First-principles data

[r²SCAN+rVV10] ScAg2 (I4/mmm): formation energy from the elements = -0.3 eV/atom
[optB86b-vdW] jamesonite (Pb4FeSb6S14): spin magnetic moment of Fe = 0.00 μB
[LAK] Dy4GaSbS9 (Aea2): formation energy from the elements = -1.8 eV/atom
[HSE06+D3] RbCuZrSe3 (Cmcm): unit-cell parameter a = 3.837 Å, cell length b = 14.706 Å, length of lattice vector c = 10.059 Å; vs measured: a = 3.895 Å (single crystal, 293 K, single-crystal X-ray diffraction, on the paper's own axes)
[LDA] baghdadite (Ca3ZrSi2O9): ε_inf = 3.39
[r²SCAN] sulvanite Cu3NbS4: atomic volume = 21 A^3/atom; vs measured: volume 20.80 Å³/atom (294 K, diffraction)
[r²SCAN] karrooite (MgTi2O5) (Cmcm): atomic volume = 11 A^3/atom; vs measured: volume 11.37 Å³/atom (diffraction)
[r²SCAN] rock-salt LaSe (Fm-3m): formation energy from the elements = -2.3 eV/atom; vs measured: formation enthalpy -398.5 kJ/mol (298 K)
[PBE+D3] η′-Cu6Sn5: unit-cell parameter a = 10.941 Å, cell length b = 7.256 Å, length of lattice vector c = 9.796 Å, angle between the a and c axes = 98.67 degrees; vs measured: a = 11.022, b = 7.282, c = 9.827 Å (on the paper's own axes)
[r²SCANh] CsNO3 (P31): unit-cell parameter a = 10.867 Å, length of lattice vector c = 7.698 Å; vs measured: a = 10.95, c = 7.716 Å (II (trigonal), 298 K)
[LDA] Magnéli phase Ti4O7: net spin moment = 0.0 μB per atom
[r²SCAN+D4, Reuss's bound, as under hydrostatic pressure] YBCO (Ba2YCu3O7): bulk elastic modulus = 125 GPa; vs measured: bulk modulus 103 GPa (oxygen-deficient O7-δ, high-pressure X-ray diffraction)
[PBEsol, harmonic, on the crystal relaxed again in that] wurtzite CdSe (remark: without LO-TO splitting): highest-frequency Γ mode without LO–TO splitting = 184 cm^-1
[r²SCAN+rVV10] hexagonal YInO3 (P63cm): static dielectric constant ε0 = 12; vs measured: static permittivity 10 (295 K, impedance spectroscopy)
[r²SCAN] B2 LuPd: cohesive energy (Ec) = 5.14 eV/atom
[r²SCAN0] orthorhombic CsPbBr3 (Pnma): static dielectric constant ε0 = 25; vs measured: static permittivity 20.5 (MHz dielectric measurement)
[PBE] MnGeAs2 (I-42d) (remark: in its own antiferromagnetic order): net spin moment = 0.0 μB per atom
[OFR2] C14 Laves phase TiCr2: second-order elastic constant C33 = 317 GPa, second-order elastic constant C44 = 62.5 GPa, second-order elastic constant C66 = 95.0 GPa
[PBE+D3] NaVSi2O6 (C2/c): atomic volume = 11 A^3/atom; vs measured: volume 10.67 Å³/atom (296 K, diffraction)
[r²SCAN+D4] diaspore (AlO(OH)) (Pnma): atomic volume = 7 A^3/atom; vs measured: volume 7.37 Å³/atom (diffraction)
[PBE+D3] rock-salt LiCl (Fm-3m): polycrystalline shear modulus G = 26.0 GPa, isotropic modulus of elasticity E = 63.3 GPa, Poisson's ratio (polycrystalline average) = 0.218, second-order elastic constant C11 = 68.4 GPa, second-order elastic constant C12 = 21.9 GPa, second-order elastic constant C13 = 21.9 GPa; vs measured: shear modulus 19.3 GPa, Young's modulus 47.97 GPa (NaCl structure, polycrystal, 298 K, Voigt-Reuss-Hill average of single-crystal constants, from single-crystal elastic constants), Poisson's ratio 0.244 (single crystal, 300 K), C11 49.27 GPa (single crystal, 300 K), C12 23.1 GPa (single crystal, 295 K)
[B3LYP] Nd2Te3 (Pnma), on the r2SCAN+rVV10 structure (remark: 4f levels left out): theoretical smallest direct band-gap energy Eg,dir = 0.89 eV; vs measured: Nd2Te3 (Th3P4 type, I-43d): band gap 0.6 eV
[HSE06] rock-salt SrS: static dielectric constant ε0 = 11; vs measured: static permittivity 9.4
[r²SCANh] GdScS3 (Pnma), on the r2SCAN structure: theoretical smallest direct band-gap energy Eg,dir = 2.84 eV; vs measured: band gap 2.1 eV (optical band gap)
[BEEF-vdW] AsI3 (R-3): formation energy from the elements = -0.2 eV/atom; vs measured: formation enthalpy -13.7 kcal/mol, or -0.149 eV/atom (298 K)
[B3LYP] hematite (Fe2O3): polycrystalline shear modulus G = 85.3 GPa, isotropic modulus of elasticity E = 224 GPa, Poisson's ratio (polycrystalline average) = 0.316, second-order elastic constant C11 = 348 GPa, second-order elastic constant C12 = 162 GPa, second-order elastic constant C13 = 128 GPa; vs measured: shear modulus 91 GPa, Young's modulus 200 GPa (hematite, approximate), Poisson's ratio 0.311 (298 K), C11 355.9 GPa (single crystal, 298 K, ultrasonic)
[r²SCAN+D4] LiZnN (F-43m): theoretical band gap Eg = 1.1 eV; vs measured: band gap 1.98 eV (photoacoustic spectroscopy)
[r²SCAN+D3] Cs2Cd3Te4 (Ibam): formation energy from the elements = -0.9 eV/atom
[G0W0 and the Wannier-Mott model, for the lowest exciton, which may be dark or indirect] zinc-blende AlAs, on the r2SCAN structure (remark: estimated for the indirect exciton, with the direct one at 3.17 eV, and with the binding by the Wannier–Mott model): theoretical optical bandgap = 2.43 eV; vs measured: band gap 2.17 eV (298 K)
[r²SCAN0] orthorhombic CaSnO3: unit-cell parameter a = 5.638 Å, cell length b = 7.841 Å, length of lattice vector c = 5.481 Å; vs measured: a = 3.93 Å (E2_1 (perovskite type), on the paper's own axes)
[vdW-DF3-opt2] ZrB12 (Fm-3m): bulk elastic modulus = 237 GPa; vs measured: bulk modulus 234 GPa (from elastic constants measured at low temperature)
[LAK] La2Ti2O7 (P21): atomic volume = 13 A^3/atom; vs measured: volume 12.65 Å³/atom (diffraction)